At the LDA level, a (0001) film of VSi2 (about 11 Å thick, with Nb for the outermost V) (remark: doubtful) shows a WF of 4.01 eV.
At the PBE level, a (110) slab of VNbC2 in P4/mmm (t_film = 4.4 Å) shows a WF of 3.61 eV.
According to HSE06@PBE, sinoite (Si2N2O) has a calculated bandgap energy of 6.60 eV.
According to PBEsol, substitutional aluminum on the zinc site (AlZn) (site 4 of 4) in MgCdZn6O8 in Cm (doped with 5.56% aluminum) has a lattice constant a of 10.56 Å, a lattice parameter b of 6.539 Å, a unit-cell edge length c of 7.732 Å, an average distance from the dopant site to its 4 nearest neighbors of 1.809 Å and a volume change per atom of -0.111 %.
At the WC level, a (10-10) slab of NiAs-type VP (t_film = 10.7 Å) shows a WF of 4.79 eV.
At the LAK level, substitutional titanium on the bismuth site (TiBi) in a sheet of BiSbSe3 (on 1 of 4 sublattice sites) (remark: doubtful: it includes the strain energy of another functional's geometry) shows a substitution energy E_sub of -1.90 eV.
According to PBEsol, a neutral I vacancy (next to 1 Cd and 2 Mg) in a sheet of MgCdI4 (36-atom cell) has a calculated largest energy gap near the Fermi level of 2.229 eV and a calculated occupied-unoccupied gap of 0.000 eV.
At the PBEsol level, Mg3ZnO4 in Pm-3m (remark: doubtful: it includes the strain energy of another functional's geometry) shows a ΔH_mix relative to MgO (Fm-3m) and ZnO (Fm-3m) of -7.242 meV atom⁻¹.
According to LDA, O substituting for F (1-fold site) in a sheet of VF4 (12.5% O) has a total magnetic moment per cell of 1 μB and a maximum spin magnetic moment on a single atom of 0.780 μB.
According to PBE, a (11-20) slab of GaAlInP3 in P3m1 (t_film = 4.0 Å) has an ionisation energy of 5.72 eV.
At the PBEsol level, a (100) slab of KAlF4 in I-4m2 (t_film = 18.3 Å) shows a surface energy σ of 0.18 J/m².
According to PBE, face-centered cubic Pd (remark: doubtful) has an electronic density of states near the Fermi level (within about 0.4 eV) of 1.679 states/eV per atom.
At the MACE-MPA-0+D3(BJ) (machine-learned potential) level, a free-standing 2D crystal of CdCl2-type NiI2 (layer count 4) (remark: not the ground state) shows an energy of cleavage of 0.34 J/m².
At the EAM (force field) level, a (110) slab of CoAgAl2 in P4mm (t_film = 4.5 Å) shows a surface energy σ of 1.07 J/m².
According to rev-vdW-DF2, Bi substituting for Si (site 5 of 5) in Si5C3Ge2 in Cm (1 in 15) (remark: doubtful: it includes the strain energy of another functional's geometry) has a substitution energy E_sub of 1.58 eV.
At the PBEsol level, a (10-10) slab of BiPd in P63/mmc (t_film = 11.1 Å) shows a WF of 4.29 eV.
At the PBE level, the (001) surface of HfGeO4 in I41/a (5.3 Å film) shows a calculated bandgap energy of 3.23 eV.
At the PBE level, the (110) surface of Y2PtZn in P4/mmm (10.1 Å film) shows a WF of 3.35 eV.
At the PBEsol level, the (11-20) surface of CuInSSe in P3m1 (4.0 Å film) shows an ionisation energy of 5.12 eV.
At the LAK level, a (101) slab of Na4SSe in P4/mmm (t_film = 15.3 Å) shows an ionisation energy of 4.26 eV.
According to PBE, a (100) slab of Mn2Cu3 in C2/m (t_film = 11.0 Å) (remark: doubtful: it includes the strain energy of another functional's geometry) has a surface energy σ of 2.09 J/m².
At the PBE level, a neutral oxygen vacancy (VO) (site 6 of 6) in Pb3ZrTi2O9 in P4mm (30-atom supercell, referenced to the pure elements) shows an energy of formation of 4.99 eV.
At the PBE level, substitutional titanium on the niobium site (TiNb) in NbAs2 in I4/mmm (doped with 11.1% titanium) shows a lattice constant a of 3.439 Å, a unit-cell edge length c of 8.564 Å, an average distance from the dopant site to its 10 nearest neighbors of 2.807 Å and a volume change per atom of -0.458 %.
According to PBE, the (100) surface of WMoIn2As2 in C2/m (18.7 Å film) has an electronic density of states near the Fermi level (within about 0.2 eV) of 0.824 states/eV per atom.
According to r²SCAN+D3(BJ), a neutral tungsten vacancy (VW) (next to 3 S and 3 Se) in W2S2SeTe in P3m1 (24-site supercell) (remark: doubtful) has a total magnetic moment per cell of 0.435 μB and a maximum spin magnetic moment on a single atom of 0.069 μB.
At the LDA level, a neutral Zn vacancy in spinel ZnGa2O4 in Fd-3m (28-atom cell) shows a calculated largest energy gap near the Fermi level of 2.477 eV and a calculated occupied-unoccupied gap of 0.000 eV.
According to HSE06, a neutral S-on-Se antisite (site 2 of 5) in Sn3SSe5 in P3m1 (36-atom cell) has a calculated largest energy gap near the Fermi level of 1.226 eV and a calculated occupied-unoccupied gap of 1.226 eV. When undoped Sn3SSe5 (alloy, P-3m1) is measured, the optical gap is 1.41 eV (300 K, piezoreflectance).
According to PBE, a neutral N vacancy (site 1 of 2) in Hf4CN2 in I-4m2 (35-atom cell, from the pure elements) has an energy of formation of 2.97 eV.
At the BLYP level, dreyerite (BiVO4) shows a calculated bandgap energy of 2.73 eV.
According to HSE03, Th4O4Se3S in I4mm has a calculated bandgap energy of 1.53 eV.
At the PW91 level, Ir2GaPb in P-6m2 (remark: doubtful) shows an electronic density of states near the Fermi level (within about 0.2 eV) of 0.433 states/eV per atom.
According to HSE06, a free-standing 2D crystal of Sn2S3Se in Pm (layer count 3) (remark: doubtful) has a CBM depth below vacuum of 5.15 eV.